Calculated properties

DFT-PBE run on tetragonal W3MoO12 in P4, (001)-plane biaxial strain: -1.5% finished: theoretical minimum direct band gap = 0.875 eV
DFT-PBEsol run on CsKBr2 in P-3m1, +1.5% biaxial strain in the (0001) plane finished: strain perpendicular to the (0001) plane = -1.032 %
DFT (LDA) run on VAsCl, nanosheet finished: largest single-site spin moment (m_max) = 0.595 μ_B
PET-OMat-S (machine-learned potential) run on rhombohedral zirconium orthogermanate in R-3m (remark: without LO-TO splitting) finished: highest optical phonon frequency at Γ = 1013 cm⁻¹ [measured: ZrGeO4 (I41/a): highest zone-centre phonon 802 cm⁻¹ (powder, Raman spectroscopy)]